compound & symmetry & case & observed & functional & remark & result \\
\hline
ZrMoN2 & P-3m1 & - & - & PBEsol & - & unit-cell parameter a 2.937 angstrom; length of lattice vector c 5.809 angstrom; theoretical density 8.236 g cm⁻³; nearest-neighbor distance averaged over all atoms 2.206 angstrom \\
rhombohedral P$_{2}$Se$_{3}$ & R$\bar{3}$m & - & - & PBE+D3(BJ) & - & V/N 20.1 Å3/atom \\
half-Heusler MnPdSb & - & in the ferromagnetic phase & MnPdSb (F-43m): net moment 1.32 μB/atom & SCAN & - & total magnetic moment per atom 1.42 μB/atom \\
Co2Ag2AlAs & P3m1 & +4.5% uniaxial strain along [0001] & - & PBE & - & DOS within ~0.2 eV of E$_{F}$ 0.681 states/eV per atom; maximum local spin moment 0.000 Bohr magnetons; ΔE vs. the undeformed cell 4.870 meV/atom; uniaxial stress σ (positive in tension) 2.300 GPa \\
Pb2Hg2S3Se & R3m & - & - & r2SCAN+rVV10 & - & formation enthalpy -0.31 eV atom⁻¹ \\
defect pyrochlore CsW$_{2}$O$_{6}$ & - & - & a = 10.321 Å (single crystal, 250 K, synchrotron single-crystal X-ray diffraction) & PBE & - & unit-cell parameter a 10.43 angstrom; theoretical density 6.990 g cm⁻³; nearest-neighbor distance averaged over all atoms 2.094 angstrom \\
InGaAlSb3 & Imm2 & +2% biaxial strain in the (100) plane & - & PET-OMat-S (machine-learned potential) & without LO-TO splitting & highest-frequency Γ mode without LO–TO splitting 298 cm^-1 \\
rhombohedral CuAuO$_{2}$ (copper gold oxide) & R$\bar{3}$m & P = 4 GPa & - & PBEsol & doubtful: the run may have ended in a false, metastable or unconverged electronic or spin state & total magnetic moment per atom 0.00 μB/atom \\
monoclinic W$_{3}$MoS$_{8}$ (tungsten molybdenum sulfide) & Pm & - & - & PBE+D3(BJ) & - & V/N 17.7 Å3/atom \\
hexagonal Na$_{3}$Sb & P6$_{3}$/mmc & +0.75% (0001) biaxial strain & unstrained Na3Sb (α, P63/mmc): band gap 1.1 eV & HSE06 & - & calculated band gap 1.03 eV \\
orthorhombic MgHg$_{2}$ZnSe$_{4}$ (magnesium mercury zinc selenide) & Pmm2 & - & - & PBEsol & - & min. optical phonon freq. at Γ (imag. as negative) 16.74 cm^-1 \\
hexagonal ScGaO$_{3}$ (scandium gallium oxide) & P6$_{3}$/mmc & +1.2% (11$\bar{2}$0) biaxial strain & - & PBEsol & - & calculated direct band gap 2.888 eV \\